DFT results

PbPt6Ta [Cmmm], Cmmm ordering / EAM (force field) (remark: doubtful: it relaxed to a cell whose proportions differ from the given one's by over 8%) / V/N 17.7 A^3/atom
SnGe3Te4 [Pmmm] / r2SCAN / V/N 28.0 A^3/atom
Ga3Ru8V4Si [Pmmm], [010] axis strained uniaxially by -2% / PBEsol / V/N 13.0 A^3/atom
AlInP2 [P-4m2], at 2 GPa / r2SCAN / V/N 22.4 A^3/atom
AlScMgTe4 [I-4] / rVV10 / V/N 34.9 A^3/atom
CuTi3 [Pm-3m], under biaxial strain of -0.5% in the (110) plane / PBEsol / V/N 15.0 A^3/atom [measured: unstrained CuTi3 (P4/mmm): volume 15.53 Å³/atom (diffraction)]
Na4BaAs2 [R-3m], +3% biaxial strain in the (10-10) plane / r2SCAN / V/N 28.2 A^3/atom
TiSn2NbSe8 [P3m1], -1% biaxial strain in the (0001) plane / HSE06+D3(BJ) / V/N 22.1 A^3/atom
Co10WNb [P312] / PBEsol / V/N 11.1 A^3/atom
Ge4SeTe3 [Cm], under biaxial strain of -3.6% in the (001) plane / PBEsol / V/N 24.4 A^3/atom
NiCo3 [P63/mmc], [1-100] axis strained uniaxially by -2.4% / MACE-MPA-0 (machine-learned potential) / V/N 10.8 A^3/atom
MoNbSeTe3 [P-6m2] / r2SCAN+rVV10 / V/N 25.1 A^3/atom
Co5Ta3 [Cmmm] / r2SCAN / V/N 12.9 A^3/atom
SbAl6P7 [R3m] / PBEsol / V/N 21.6 A^3/atom
HfNb2In [P4/mmm] / SCAN / V/N 19.4 A^3/atom
LiNaBi2Te4 [P2/m] / SevenNet-l3i5 (machine-learned potential) / V/N 32.0 A^3/atom